Mn1 Pt1 S2 Se2 (space group Cm, no. 8), periodic 1/1 multilayer / r²SCAN+rVV10 / net magnetization 0.50 μB per atom
In1 Mg2 O1 Sr1 (space group P4/mmm, no. 123) / LAK / theoretical energy band gap 0.00 eV
Pt2Mo-type VNi2 (space group Immm) / PBEsol / bulk modulus B 238 GPa
Ag1 Co2 Cu2 Ni1 (space group Cm, no. 8), periodic 2/2 multilayer / vdW-DF-cx / net magnetization 0.60 μB per atom
Ag1 Au1 Ge1 Te4 Zn1 (space group I-4, no. 82), periodic 1/1 multilayer / PET-OMat-S (machine-learned potential) / bulk modulus B 43 GPa
Al1 Ga1 Ni2 Sn1 (space group P2/m, no. 10), periodic 1/1 multilayer / r²SCAN / E_form -0.36 eV per atom
AlN (aluminum nitride) / LDA / mean atomic volume 10.3 Å3/atom [experimental value: volume 10.43 Å³/atom (diffraction)]
LuGe (lutetium monogermanide) (space group Cmcm, no. 63) / PBEsol / mean atomic volume 20.4 Å3/atom
HfTaSi (space group Pnma) / AM05 / E_form -0.76 eV per atom
C2 Ru1 (space group Pmmn, no. 59) / PBEsol / density of states within about 0.4 eV of the Fermi energy 0.497 states/eV per atom
Sc4CuAuZnAl (space group R3m), 1 + 1 superlattice / r²SCAN / density of states within about 0.4 eV of the Fermi energy 0.706 states/eV per atom
Ga1 Pt2 Zr1 (space group P6_3/mmc, no. 194) / HSE06 (remark: doubtful: it includes the strain energy of another functional's geometry) / E_form -1.20 eV per atom